Benchmark for CePd2P2 (I4/mmm)

Lattice constant c
- calculated, DFT (PBE): 10.15 Å
- experiment: 9.887 Å (ThCr2Si2 type, X-ray powder diffraction)
- experiment: 9.901 Å (ThCr2Si2-type tetragonal, 300 K, powder XRD)
- experiment: 9.9 Å (ThCr2Si2-type tetragonal, 300 K, powder XRD)

Net moment
- calculated, r2SCAN meta-GGA: 0 μB/atom
- calculated, DFT (PBE): 0.098 μB/atom
- calculated, WC: 0.097 μB/atom
- experiment: 0.386 μB (saturation moment per atom, ThCr2Si2-type tetragonal, single crystal, VSM magnetometry)
- experiment: 0.328 μB (saturation moment per atom, ThCr2Si2-type tetragonal, single crystal, 2 K, SQUID magnetization)

Lattice constant a
- calculated, DFT (PBE): 4.106 Å
- experiment: 4.16 Å (ThCr2Si2-type tetragonal, 300 K, powder XRD)
- experiment: 4.159 Å (ThCr2Si2-type tetragonal, 300 K, powder XRD)
- experiment: 4.156 Å (ThCr2Si2 type, X-ray powder diffraction)